DFT results

| compound | space group | observed | method | result |
|---|---|---|---|---|
| hafnium indium nitride (Hf2InN) | R3m | - | r2SCAN meta-GGA | mean atomic volume 17 Å^3/atom |
| silver copper fluoride (Ag2CuF5) | Pbam | - | r²SCAN+U | Cu–F nearest-neighbor distance 1.90 Å; Ag–F nearest-neighbor distance 2.28 Å |
| Bi2CuO3(SO4) | C2/c | - | r2SCAN meta-GGA | electron DOS effective mass 10 m_e; electron effective density of states (Nc) at room temperature 8.5e+20 cm^-3; E(next same-spin CB) − E(lowest CB) 0.00 eV; hole effective mass 47 m_e; valence band DOS mass 18 m_e; valence-band effective DOS at room temperature 1.9e+21 cm^-3 |
| Ba-Ni-Bi compound BaNi2Bi2 | C2/m | - | r2SCAN meta-GGA | 5d-projected local density of states at the Fermi level per eV per barium atom 0.52; 3d-projected local density of states at the Fermi level per eV per nickel atom 0.87; 6s-projected local density of states at the Fermi level per eV per bismuth atom 0.027; 6p-projected local density of states at the Fermi level per eV per bismuth atom 0.53 |
| titanium chromium gallium carbide (TiCrGaC) | P-6m2 | - | r2SCAN meta-GGA | μ0M 0.40 T; spin polarization of the density of states at the Fermi level -6 % |
| Sc-Mg-Hg compound Sc2MgHg | Fm-3m | - | r2SCAN meta-GGA | 3d-projected local density of states at the Fermi level per eV per scandium atom 1.18; 5d-projected local density of states at the Fermi level per eV per mercury atom 0.054 |
| cesium zinc telluride (Cs2ZnTe2) | Ibam | - | r²SCAN+rVV10 | principal component of the electric field gradient at the cesium site -3.79 ×10²¹ V/m²; electric field gradient asymmetry η at the cesium nucleus 0.89; absolute value of the nuclear quadrupole coupling constant of cesium 0.314 MHz; highest Cs NQR frequency 0.062 MHz; principal component of the electric field gradient at the zinc site 0.84 ×10²¹ V/m²; electric field gradient asymmetry η at the zinc nucleus 1 |
| CrPd14Sn | P4/mmm | - | r2SCAN meta-GGA | C11 256 GPa; C12 110 GPa; C13 162 GPa; C33 208 GPa; C44 74.7 GPa; C66 25.2 GPa |
| FePt6Au | P4/mmm | - | r2SCAN meta-GGA | L* value 88; a* value 0.00; yellowness (b*) 3; chroma in the CIE L*a*b* colour space 3 |
| Y-Cu-Ga compound YCuGa4 | Cmcm | - | r2SCAN meta-GGA | Im ε_inter at ħω = 3 eV 17; Im ε_inter at ħω = 5 eV 6.1 |
| La2Ni4InAl | P-3m1 | - | r2SCAN meta-GGA | B0 80 GPa |
| nickel protactinium uranium sulfide (NiPaU2S5) | Cmc21 | - | r2SCAN meta-GGA | 3d-projected local density of states at the Fermi level per eV per nickel atom 0.28; 6d-projected local density of states at the Fermi level per eV per protactinium atom 0.14; 5f-projected local density of states at the Fermi level per eV per protactinium atom 0.26; 6d-projected local density of states at the Fermi level per eV per uranium atom 0.11; 5f-projected local density of states at the Fermi level per eV per uranium atom 0.68; 3p-projected local density of states at the Fermi level per eV per sulfur atom 0.036 |
| Cd4ZnO5 | R3m | Cd0.8Zn0.2O (alloy, Fm-3m): optical gap 2.52 eV (film, Optical gap) | HSE06 hybrid DFT | computed band gap Eg 1.1 eV |
| silver technetium fluoride (AgTcF5) | C2/c | - | HSE06 hybrid DFT | computed smallest valence-to-conduction band separation at the same k-point 3.23 eV |
| Ti-Ru-Zn compound Ti4Ru3Zn | Pmmm | - | r2SCAN meta-GGA | unscreened Drude plasma energy 3.41 eV; smallest principal value of unscreened ħω_p 2.76 eV; lowest-energy plasmon 13.72 eV; percentage of solar radiation absorbed by an opaque slab 43 %; VLT (10 nm film) 15 %; width of the hyperbolic region 0.00 eV |
| KTcH2F8 | P-1 | - | r²SCAN+rVV10 | energy separation to the next valence band of the same spin 0.03 eV; separation of the valence-band edges of the two spin channels 2.55 eV |